formula & space group & method & result & lab value \\
\hline
V7Mo3Cr2 & I4/mmm & r2SCAN & interband part of Im ε(ω) at a photon energy of 3 eV 25; interband part of Im ε(ω) at a photon energy of 5 eV 11 & - \\
tetragonal CuGa$_3$Cr$_8$Se$_{16}$ & P$\bar{4}$m2 & r2SCAN & PDOS(E$_F$) of copper 3d orbitals per eV per atom of Cu 0.058; PDOS(E$_F$) of gallium 4s orbitals per eV per atom of Ga 0.12; PDOS(E$_F$) of gallium 4p orbitals per eV per atom of Ga 0.12; PDOS(E$_F$) of chromium 3d orbitals per eV per atom of Cr 0.45; PDOS(E$_F$) of selenium 4p orbitals per eV per atom of Se 0.098 & - \\
tetragonal Cs$_2$NbI$_2$Br$_4$ & I4/mmm & r²SCAN+rVV10 & shortest Nb–Br distance 2.58 Å; shortest Nb–I distance 2.82 Å; shortest Cs–Br distance 3.89 Å & - \\
monoclinic Cs$_2$K$_2$Au$_2$O & C2/m & HSE06 & calculated E$_{gap}$ 1.76 eV & - \\
rhombohedral K$_2$TlScBr$_6$ & R3 & r²SCAN+rVV10 & energy above the convex hull 46 meV atom⁻¹; cohesive energy (E$_{coh}$) 3.48 eV/atom; density ρ 3.80 g/cm3; heat of formation with spin-orbit effects included -1.727 eV/atom & - \\
monoclinic Ca$_3$Au$_8$Ga$_3$ & C2/m & r2SCAN & elastic stiffness constant C$_{11}$ 111 GPa; elastic stiffness constant C$_{12}$ 70.8 GPa; elastic stiffness constant C$_{13}$ 62.8 GPa; elastic stiffness constant C$_{22}$ 143 GPa; elastic stiffness constant C$_{23}$ 72.3 GPa; elastic stiffness constant C$_{33}$ 131 GPa & - \\
tetragonal Ca$_2$BrClF$_2$ & P4mm & r²SCAN+rVV10 & average atomic basin volume of calcium from Bader analysis 12.2 Å3; average atomic basin volume of bromine from Bader analysis 32.4 Å3; average atomic basin volume of chlorine from Bader analysis 27.8 Å3; average atomic basin volume of fluorine from Bader analysis 12.4 Å3 & - \\
rhombohedral BaSr$_2$Mg$_2$Ga$_2$ & R$\bar{3}$m & r2SCAN & Ga-site V$_{zz}$ 3.96 ×10²¹ V/m²; gallium electric field gradient (EFG) asymmetry parameter 0.00; Ga NQCC (absolute value) 16.4 MHz; Ga NQR frequency ν$_{NQR}$ (highest line) 8.20 MHz & - \\
cubic Li$_6$CaCl$_8$ & Fm$\bar{3}$m & r²SCAN + SOC & spin-orbit splitting energy Δ$_0$ of the valence band 0.13 eV; valence-band spin splitting Δ$_v$ 0.00 meV; valence-band spin-splitting strength α$_v$ 0.00 eV Å; spin splitting Δ$_{CB}$ 0.00 meV; spin-splitting coefficient α$_{CB}$ 0.00 eV Å & - \\
orthorhombic TiNbB$_2$ & Amm2 & r2SCAN & average atomic basin volume of titanium from Bader analysis 9.3 Å3; average atomic basin volume of niobium from Bader analysis 13.8 Å3; average atomic basin volume of boron from Bader analysis 10.4 Å3 & - \\
orthorhombic LaRh$_5$As$_2$ & Immm & r2SCAN & PDOS(E$_F$) of lanthanum 5d orbitals per eV per atom of La 0.49; PDOS(E$_F$) of lanthanum 4f orbitals per eV per atom of La 0.054; PDOS(E$_F$) of rhodium 4d orbitals per eV per atom of Rh 0.61; PDOS(E$_F$) of arsenic 4s orbitals per eV per atom of As 0.030; PDOS(E$_F$) of arsenic 4p orbitals per eV per atom of As 0.21 & - \\
triclinic Na$_2$AgCuBr$_6$ & P1 & HSE06 & calculated E$_{gap}$ 0.39 eV & - \\
tetragonal Sc$_3$FePd$_2$ & P4/mmm & r2SCAN & Fe-site V$_{zz}$ 0.69 ×10²¹ V/m²; iron electric field gradient (EFG) asymmetry parameter 0.00; Pd-site V$_{zz}$ -3.02 ×10²¹ V/m²; palladium electric field gradient (EFG) asymmetry parameter 0.00; Pd NQCC (absolute value) 48.2 MHz; Pd NQR frequency ν$_{NQR}$ (highest line) 14.4 MHz & - \\
CsK2CrO4 & I-42m & r²SCAN+U & energy above the convex hull 29 meV atom⁻¹; density ρ 3.44 g/cm3 & - \\
Ce & Cmcm & r2SCAN & average volume per atom 25.4 Å^3/atom & Ce (Fm-3m): volume = 34.37 Å³/atom (diffraction) \\
NaMg3Al6Si6O18(BO3)3(OH)4 & R3m & r2SCAN & elastic stiffness constant C$_{11}$ 317 GPa; elastic stiffness constant C$_{12}$ 107 GPa; elastic stiffness constant C$_{13}$ 49.2 GPa; elastic stiffness constant C$_{33}$ 176 GPa; elastic stiffness constant C$_{44}$ 60.8 GPa; elastic stiffness constant C$_{14}$ -11.8 GPa & - \\